Experiment gives BaTiO3 (Pm-3m) a volume of 13.61 Å³/atom (diffraction). When cubic perovskite BaTiO₃ is calculated with revTPSS, the volume is 13.0 Å³/atom. In experiments on InSb (F-43m), the volume is 33.98 Å³/atom (diffraction). We ran GGA-PBE on InSb and found that its volume is 36.5 Å³/atom. We ran PET-OMAD-S (machine-learned potential) on Ta₂C₃ (Pnma, No. 62) and found that its volume is 10.6 Å³/atom. When ZrSiC2 (P3m1) (+1.6% biaxial strain in the (0001) plane, other dimensions held) is calculated with GGA-PBEsol, the mean electron mass is 0.71 m_e. We ran GGA-PBEsol on cubic Cs₃Sb (pressurized to 0.5 GPa) and found that its volume is 44.5 Å³/atom. When TaNbO₅ (Pm, No. 6) is calculated with PET-OMAD-S (machine-learned potential) (remark: without LO-TO splitting), the top optical phonon is 803 cm-1. We ran rev-vdW-DF2 on InBNAs (P3m1, No. 156) (pressurized to 1 GPa) and found that its volume is 14.6 Å³/atom. When BaHfO₂F₂ (R3m, No. 160) is calculated with WC, the calculated band gap is 4.62 eV. We ran MACE-MPA-0 (machine-learned potential) on RuFe₄ (Fmmm, No. 69) (+1.8% [001]/[100] shear strain) and found that its energy relative to the unstrained cell is 1.711 meV/atom and its shear stress is 2.437 GPa. When B2 TiPt is calculated with r²SCAN, the calculated band gap is 0.00 eV. We ran GGA-PBE on PbGe₇ (P3m1, No. 156) and found that its energy of formation is 0.12 eV/atom. When YFe₂Al₃ (P6/mmm, No. 191) is calculated with GGA-PBE, the net moment is 0.48 μB/atom. When NbV₃C₂N₂ (Pmm2, No. 25) is calculated with PET-MAD-S 1.6 (machine-learned potential), the energy of formation is -0.86 eV/atom. We ran GGA-PBEsol on RhPtCu2 (P4/mmm) and found that its Drude plasma energy (along c) is 5.939 eV, its resistivity times mean free path, ρλ (mean over directions) is 6.544 10⁻¹⁶ Ω m², its resistivity times mean free path, ρλ (in the basal plane) is 6.682 10⁻¹⁶ Ω m² and its resistivity times mean free path, ρλ (along c) is 6.285 10⁻¹⁶ Ω m². We ran EAM (force field) on NiCu (Cmmm, No. 65) (pressurized to 3 GPa) and found that its volume is 11.3 Å³/atom. When Na₂AgInF₆ (Fm3̄m, No. 225) is calculated with GGA-PBEsol (remark: without LO-TO splitting), the top optical phonon is 514 cm-1.